crystal; symmetry; case; method; remark; result; measured
monoclinic SnYSr2N3; P2_1/m, no. 11; -; r²SCAN; -; formation energy -0.92 eV atom⁻¹; -
orthorhombic ScCuSrSe3; Cmcm, no. 63; -; r²SCAN+rVV10; -; incompressibility 60 GPa; -
tetragonal ordered Sn0.5Ge0.5O2; I4_1/a, no. 88; -; r²SCAN; -; average volume per atom 10.3 Å³/atom; -
orthorhombic WAlAuO6; Pbcm, no. 57; -; r²SCAN; -; computed bandgap energy 1.67 eV; -
rhombohedral Zr2SBr2; R-3m, no. 166; -; r²SCAN+D4; -; formation energy -1.57 eV atom⁻¹; -
orthorhombic Ru2CaSe5; Pca2_1, no. 29; -; r²SCAN; -; average volume per atom 20.2 Å³/atom; -
trigonal Ta2Cd4O9; P-3c1, no. 165; -; r²SCAN; -; "ρ 8.13 g/cc; energy relative to the most stable decomposition products 8 meV per atom; cohesive energy (E_coh) 5.21 eV atom⁻¹"; -
α-vanadia; Pmmn, no. 59; -; r²SCAN+rVV10; -; incompressibility 79 GPa; bulk modulus 50 GPa
NaBeNi4Al6O18; P21/m; -; r²SCAN; -; total magnetic moment per atom 0.00 μB per atom; -
orthorhombic NbBaRbO4; P2_12_12_1, no. 19; -; G0W0 with the Bethe-Salpeter equation (from r²SCAN); -; "computed optical gap E_opt from G_0W_0 plus the Bethe-Salpeter equation 5.76 eV; energy of the lowest-lying direct excitonic state at the G₀W₀+BSE level 5.76 eV; computed exciton binding energy included in the optical gap 0.92 eV"; -
MoBr2F; C2/c; -; r²SCAN+U+rVV10; -; "largest atomic magnetic moment 1.73 μB; saturation magnetic polarisation J_s 0.00 T; FM stabilisation energy against the most favourable competing order -17 meV per magnetic atom"; -
orthorhombic Fe10CaO16; C222_1, no. 20; -; r²SCAN+U; -; formation energy -1.79 eV atom⁻¹; -
trigonal SnAg6; P3, no. 143; spin polarization neglected; r²SCAN; -; formation energy 0.01 eV atom⁻¹; -
rhombohedral Cr7Lu2N9; R-3, no. 148; -; HSE; -; "largest atomic magnetic moment 2.49 μB; saturation magnetic polarisation J_s 0.00 T; FM stabilisation energy against the most favourable competing order -159 meV per magnetic atom"; -
monoclinic VBiSiO6; P2_1/c, no. 14; -; r²SCAN+rVV10; -; total magnetic moment per atom 0.00 μB per atom; -
rhombohedral CoLi2; R-3m, no. 166; -; PBEsol+DMFT at 600 K with a fixed double counting, paramagnetic; -; "DMFT spectral gap in the paramagnetic state 0.0 eV; DMFT mass enhancement 1/Z 2.51; Sommerfeld coefficient γ per formula unit from DMFT 25.8 mJ/(mol K²); largest equal-time local moment along one axis in DMFT 1.58 μB; maximum single-axis long-lived local moment of the paramagnetic phase from DMFT 0.85 μB"; -
cubic magnesium selenide; P-43m, no. 215; -; a fit to the RPA's screening (on r²SCAN's bands); -; screening wavenumber 1.11 Å⁻¹; -
rhombohedral Rh3La2Ge; R-3m, no. 166; -; GGA-PBEsol; -; formation energy -0.84 eV atom⁻¹; -
BaV10O17; C2/c; -; r²SCAN+U; -; "rigidity modulus 90 GPa; Young's modulus E 230 GPa"; -
monoclinic GaHF4; P2_1/m, no. 11; -; r²SCAN+rVV10; -; total magnetic moment per atom 0.00 μB per atom; -
CoGaNbO6; Pna21; -; r²SCAN+U; -; "largest atomic magnetic moment 2.99 μB; saturation magnetic polarisation J_s 0.00 T; FM stabilisation energy against the most favourable competing order -37 meV per magnetic atom"; -
orthorhombic Al2FeGe; Cmcm, no. 63; -; r²SCAN; -; DOS at the Fermi level 0.37 per eV per atom; -
cadmium thiochromite thiospinel; -; -; r²SCAN; -; average volume per atom 19.4 Å³/atom; volume 19.05 Å³/atom (diffraction)
trigonal Au5AgSe3; P-3m1, no. 164; -; r²SCAN+rVV10; -; average volume per atom 23.8 Å³/atom; -
tetragonal Sn3Mn5Zr2; I4/mmm, no. 139; -; r²SCAN; -; average volume per atom 18.9 Å³/atom; -
trigonal Mo4MnCoNiB7N7Se2S6Cl6; P-3, no. 147; -; r²SCAN+rVV10; -; "ρ 3.78 g/cc; energy relative to the most stable decomposition products 30 meV per atom; cohesive energy (E_coh) 5.38 eV atom⁻¹"; -
Ti2CoPd5; I4/mmm; (101) surface; r²SCAN; -; surface energy σ 1.79 J m⁻²; -
monoclinic MoNSeO7; P2_1/c, no. 14; -; r²SCAN+rVV10; -; formation energy -1.11 eV atom⁻¹; -
monoclinic Pd2NiF6; P2_1, no. 4; -; r²SCAN+U; -; formation energy -1.71 eV atom⁻¹; -
tetragonal PdCs3O2; P4_2/mnm, no. 136; -; r²SCAN; the magnetic order is undecided; "largest atomic magnetic moment 0.46 μB; saturation magnetic polarisation J_s 0.07 T; FM stabilisation energy against the most favourable competing order 0.0 meV per magnetic atom"; -
monoclinic elemental phosphorus; C2/m, no. 12; -; r²SCAN+rVV10; -; total magnetic moment per atom 0.00 μB per atom; -
orthorhombic MnCo3O8(100) surface; Cmmm, no. 65; -; r²SCAN; -; surface energy σ 1.07 J m⁻²; -